First-principles data

crystal  space group  system  functional  remark  result  experiment
Fe3C-type Pt3Si  -  (100) facet, d_slab = 11.0 Å  r2SCAN meta-GGA  -  work function φ 5.0 eV  -
Sb1 Sc4 Te3  Cmmm  -  optB88-vdW  -  N(E) within ~0.4 eV of E_F 0.732 states/eV per atom  -
F1 N5 Y6  C2/m  (010) facet, d_slab = 10.3 Å  HSE06 hybrid DFT  -  work function φ 3.1 eV  -
In1 Rh2 Y2  Immm  (010) facet, d_slab = 5.8 Å  DFT (PBEsol)  -  surface energy σ 1.5 J/m²  -
As1 Cd1 Sb1 Sn1  R3m  zinc substitutional on cadmium, 1 out of 7  r2SCAN meta-GGA  -  ΔE_sub -0.1 eV  -
WSnS4  P-3m1  Cl substituting for S (site 3 of 4), 1 in 24  PET-OMat-S+D3(BJ) (machine-learned potential)  -  ΔE_sub 0.6 eV  -
NiAl12  Im-3  -  EAM (force field)  without LO-TO splitting  highest Γ-point phonon frequency 269 cm^-1  -
Ga2 Ni1 Rh3  P4/mmm  (110) facet, d_slab = 4.2 Å  r2SCAN meta-GGA  -  spin polarization P close to the Fermi level -35.81 %; maximum site-projected spin moment 1.089 Bohr magnetons  -
Cu1 Mg2 Sc3  P4/mmm  -  r2SCAN meta-GGA  -  calculated bandgap energy 0.0 eV  -
B2 C2 Fe1 Mn3  Pm  -  HSE06 hybrid DFT  -  mean atomic volume 9 Å³/atom  -
Co1 Cu1 Ti2  Fm-3m  -  vdW-DF3-opt2  -  N(E) within ~0.2 eV of E_F 1.159 states/eV per atom; Fermi-surface average of v_F 2.532 10⁵ m/s  -
As5 Ga2 In5 P2  Imm2  neutral arsenic antisite on the indium site (next to 3 As and 1 P), 28 atoms per supercell  M06-SX  -  calculated maximum gap around the Fermi energy 0.598 eV; calculated HOMO-LUMO energy gap ΔE_HL 0.598 eV  -
Mo3 Re1 S10 W1  Cm  -  rev-vdW-DF2  -  N(E) within ~0.4 eV of E_F 0.428 states/eV per atom  -
Co1 Nb1 O6 Sr2  Fm-3m  neutral strontium vacancy, 40 atoms per supercell  mBEEF  -  total spin magnetic moment of the cell 18 Bohr magnetons; maximum site-projected spin moment 3.124 Bohr magnetons  -
ScAuSnS2Se  Cmcm  (010) surface, 21.0 Å film  DFT (PBEsol)  -  calculated minimum direct band gap 1.125 eV  -
O2 Zr1  P42/nmc  -  HSE06 hybrid DFT  -  mean atomic volume 11 Å³/atom  volume = 11.13 Å³/atom (diffraction)
N3 Y2 Zr1  P-3m1  (10-10) facet, d_slab = 11.6 Å  r2SCAN meta-GGA  -  average nearest-neighbor distance 2.248 angstrom; height difference between the highest and lowest nuclei in the film 10.52 angstrom; shortest interatomic distance 2.037 angstrom  -
Ge11Si5  Cm  neutral Si vacancy (site 3 of 5), 48-atom cell  HSE06 hybrid DFT  doubtful: the moment doesn't fit the electron count, so bands are partly filled on this k-mesh  calculated HOMO-LUMO energy gap ΔE_HL 0.000 eV; total spin magnetic moment of the cell 1 Bohr magnetons; maximum site-projected spin moment 0.146 Bohr magnetons  -
Al5 As2 N3  C2  -  r2SCAN meta-GGA  -  enthalpy of formation -1.0 eV per atom  -
Au1 Rb1 Se1  Cmcm  (100) facet, d_slab = 13.5 Å  DFT (PBEsol)  -  E_vac − E_CBM 2.7 eV  -
C6 Hf7 N2 Ta1  Cm  -  r2SCAN meta-GGA  -  cell parameter a 5.620 angstrom; cell length b 3.245 angstrom; lattice parameter c 21.28 angstrom  -
SnGe  Cm  -  mBEEF  -  N(E) within ~0.4 eV of E_F 0.081 states/eV per atom  -
In5As2Sb3  R-3m  (11-20) surface, 8.2 Å film  DFT (PBEsol)  -  surface energy σ 0.5 J/m²  -
Ga2 In3 P2 Sb3  R3m  (11-20) facet, d_slab = 8.6 Å  r2SCAN+D4  -  surface energy σ 0.5 J/m²  -
Co1 Cr2 Ga1 O6  R3  -  DFT (PBEsol)  -  cell parameter a 4.912 angstrom; lattice parameter c 13.32 angstrom  -
Au2 Ni1  C2/m  (001) facet, d_slab = 13.4 Å  HISS  -  N(E) within ~0.2 eV of E_F 0.239 states/eV per atom; spin polarization P close to the Fermi level -0.49 %; maximum site-projected spin moment 0.983 Bohr magnetons  -
Co1 Rh1 Sn1 Ti1  F-43m  indium substitutional on tin, 1 out of 8  r2SCAN meta-GGA  not the ground state  ΔE_sub 0.2 eV  -
Pb2FeNbO6  Amm2  neutral Pb vacancy, 30-atom cell, from the pure elements  r2SCAN meta-GGA  not the ground state; doubtful: it includes the strain energy of another functional's geometry  formation enthalpy 2.8 eV  -
Mo2STe2Se  Pm  -  r2SCAN-L  doubtful: it includes the strain energy of another functional's geometry  enthalpy of formation -0.6 eV per atom  -
Cu1 La1 Pd1 Sn2  P4/nmm  (100) facet, d_slab = 6.7 Å  HSE06 hybrid DFT  -  N(E) within ~0.2 eV of E_F 0.596 states/eV per atom  -
hexagonal HgO  -  gold substitutional on mercury, 1 out of 12  vdW-DF-cx  doubtful  total spin magnetic moment of the cell 0.000 Bohr magnetons; maximum site-projected spin moment 0.000 Bohr magnetons  -
PtSe2Br2  -  neutral Se vacancy in a sheet, 20-atom cell  HSE06 hybrid DFT  doubtful  ionization potential (IP) 6.6 eV  -